Calculated properties

Calculations on delta-hafnium(III) nitride with GGA-PBE (remark: without LO-TO splitting) yield a highest phonon wavenumber at q = 0 (without LO–TO splitting) of 487 1/cm. With PET-OMat-S (machine-learned potential), we obtain for RuNiAl2 (P4/mmm) (remark: without LO-TO splitting) a highest phonon wavenumber at q = 0 (without LO–TO splitting) of 379 1/cm. With GGA-PBEsol, we obtain for Al₂CuAg (No. 123) (remark: without LO-TO splitting) a highest phonon wavenumber at q = 0 (without LO–TO splitting) of 309 1/cm. With GGA-PBEsol, we obtain for B2 CuY (remark: without LO-TO splitting) a highest phonon wavenumber at q = 0 (without LO–TO splitting) of 147 1/cm. Calculations on CaC2-type barium dioxide (-1.2% isotropic strain within the (001) plane) with vdW-DF2 (remark: without LO-TO splitting) yield a highest phonon wavenumber at q = 0 (without LO–TO splitting) of 770 1/cm. In the lab, unstrained BaO2 (I4/mmm) shows a highest zone-centre phonon of 843 cm⁻¹ (powder, Raman). With PET-OMAD-S (machine-learned potential), we obtain for rock-salt LiCl (Fm-3m) (at 7.5 GPa) (remark: without LO-TO splitting) a highest phonon wavenumber at q = 0 (without LO–TO splitting) of 290 1/cm. In the lab, LiCl (Fm-3m) shows a highest zone-centre phonon of 201 cm⁻¹ (film, far-infrared transmission). Calculations on In₂CuRh (No. 123) with PET-OMat-S (machine-learned potential) (remark: without LO-TO splitting) yield a highest phonon wavenumber at q = 0 (without LO–TO splitting) of 160 1/cm. Calculations on AlMoWNi (No. 216) with SevenNet-l3i5 (machine-learned potential) (remark: without LO-TO splitting) yield a highest phonon wavenumber at q = 0 (without LO–TO splitting) of 252 1/cm. Calculations on half-Heusler titanium cobalt antimonide with GGA-PBEsol (remark: without LO-TO splitting) yield a highest phonon wavenumber at q = 0 (without LO–TO splitting) of 264 1/cm. As measured, it has a highest zone-centre phonon of 264 cm⁻¹ (half-Heusler, 300 K, Raman spectroscopy). Calculations on ThCr2Si2-type Pd₂BaAs₂ (No. 139) with GGA-PBEsol (remark: without LO-TO splitting) yield a highest phonon wavenumber at q = 0 (without LO–TO splitting) of 182 1/cm. Calculations on NiMo₃ (No. 221) with GGA-PBE (remark: without LO-TO splitting) yield a highest phonon wavenumber at q = 0 (without LO–TO splitting) of 255 1/cm. With PET-OMAD-S (machine-learned potential), we obtain for CaCN2 (R-3m) (on the lattice of CdCN2) (remark: without LO-TO splitting) a highest phonon wavenumber at q = 0 (without LO–TO splitting) of 2109 1/cm. As measured, unstrained CaCN2 (R-3m) has a highest zone-centre phonon of 2031 cm⁻¹ (powder, IR absorption). Calculations on rock-salt TiC (Fm-3m) (+1.6% biaxial strain in the (110) plane, other dimensions held) with PET-OMAD-S (machine-learned potential) (remark: without LO-TO splitting) yield a highest phonon wavenumber at q = 0 (without LO–TO splitting) of 490 1/cm. Calculations on Al₂CuNi (No. 123) with DFT-LDA (remark: without LO-TO splitting) yield a highest phonon wavenumber at q = 0 (without LO–TO splitting) of 380 1/cm. With GGA-PBE, we obtain for AlGa₂PAs₂ (No. 119) (remark: without LO-TO splitting) a highest phonon wavenumber at q = 0 (without LO–TO splitting) of 378 1/cm. With DFT-LDA, we obtain for Mo₃Ag (No. 221) (remark: without LO-TO splitting) a highest phonon wavenumber at q = 0 (without LO–TO splitting) of 240 1/cm.